At the DFT-r2SCAN level, Tb2Ru2CuSi (C2/m) shows a V/N of 17 Å³ per atom.
At the DFT-HSE06 level, Cd₃Sb₂ (P2₁/m, monoclinic) shows a computed energy band gap of 0.3 eV.
According to DFT-HSE06, Ag₂GeS₃ (Cc, monoclinic) has a computed E_g (direct) of 2.06 eV and a crystal density of 4.71 g/cc. Experiment gives Ag2GeS3 (Cmc21) a smallest direct gap of 2.13 eV (powder, UV-vis diffuse reflectance). Experiment gives Ag2GeS3 (orthorhombic, Cmc21) a density of 4.828 g/cm³ (calculated from lattice parameters, X-ray).
According to r2SCAN+U, KVF3 (P63/mmc) has a crystal density of 3.32 g/cc.
At the DFT-PBE level, BiScF₆ (Imma, orthorhombic) shows a V/N of 25 Å³ per atom.
According to DFT-r2SCAN, NaCu₃Mg₄O₁₂ (Im-3, cubic) has a maximum atomic magnetic moment μ_max of 0.44 μB, a saturation magnetic polarisation J_s of 0.33 T and a min(E_non-FM) − E_FM of 5 meV per magnetic atom.
According to DFT-r2SCAN, Ni7B2C (Cmc21) has a crystal density of 8.27 g/cc, an energy relative to competing phases of 77 meV per atom, a cohesive energy of 5.37 eV atom⁻¹ and a total density of states (TDOS) at E_F of 0.51 per eV per atom.
According to r2SCAN+U, Mn₂Sb₂O₇ (Fd-3m, cubic) has a crystal density of 5.89 g/cc and an energy relative to competing phases of 33 meV per atom.
According to DFT-r2SCAN, KLi4Eu2P4 (Immm) has a compression modulus of 40 GPa.
At the DFT-PBE level, Cs₃Pr₂AuTe₄ (P-3m1, trigonal) shows a crystal density of 5.26 g/cc and an energy relative to competing phases of 52 meV per atom.
At the r2SCAN+U level, Mn2F7 (C2) shows a crystal density of 3.78 g/cc and an energy relative to competing phases of 3 meV per atom.
According to DFT-PBE, Ba₂RhCuGe₂ (P2₁, monoclinic) has a total magnetic moment per atom of 0.0 Bohr magnetons per atom.
At the AFQMC on cohesion (with the RPA's size correction) level, CaCN₂ (R-3m, rhombohedral) shows an AFQMC atomization energy per atom of 5.72 eV atom⁻¹ and a correlation share of E_coh of 36 %.
At the DFT-PBE level, Na4GeSe4 (P-421c) shows a computed E_g (direct) of 1.60 eV.
According to r2SCAN+rVV10, NaAgS (C2/m, monoclinic) has a total magnetic moment per atom of 0.0 Bohr magnetons per atom.
At the DFT-r2SCAN level, Tl₂Ba₂O₅ (Cc, monoclinic) shows a total magnetic moment per atom of 0.0 Bohr magnetons per atom.
At the rev-vdW-DF2 level, LiBiTe₂ (I4₁/amd, tetragonal) shows an enthalpy of formation of -0.5 eV atom⁻¹.
At the DFT-r2SCAN level, Mn2Ni3As3 (P63/mcm) shows a crystal density of 7.28 g/cc, an energy relative to competing phases of 139 meV per atom, a cohesive energy of 3.87 eV atom⁻¹ and a total density of states (TDOS) at E_F of 0.46 per eV per atom.
According to HSE06+D3, CoO(OH) (Cmc2₁, orthorhombic) has a V/N of 8 Å³ per atom. In experiments on CoO(OH) (P63/mmc), the volume is 7.77 Å³/atom (diffraction).
According to diffusion Monte Carlo on cohesion (with LDA's fixed nodes, against r2SCAN+rVV10), Be₆As₃P (P4₂/nmc, tetragonal) has a change in cohesive energy on going from DFT to diffusion QMC of -0.41 eV atom⁻¹.
At the DFT-r2SCAN level, UHfN₂ (I4₁/amd, tetragonal) shows a V/N of 13 Å³ per atom.
At the DFT-r2SCAN level, LaNi₄Mn₃O₁₂ (Im-3, cubic) shows a V/N of 10 Å³ per atom.
According to r2SCAN+rVV10, Cu₂CdSnTe₄ (Pmn2₁, orthorhombic) has a crystal density of 6.07 g/cc, an energy relative to competing phases of 19 meV per atom and a cohesive energy of 3.12 eV atom⁻¹. Measurements on Cu2CdSnTe4 (stannite, I-42m) find a density of 6.127 g/cm³ (300 K, X-ray).
At the DFT-HSE06 level, RbAuSe (Cmcm, orthorhombic) shows a V/N of 35 Å³ per atom. As measured, it has a volume of 31.76 Å³/atom (diffraction).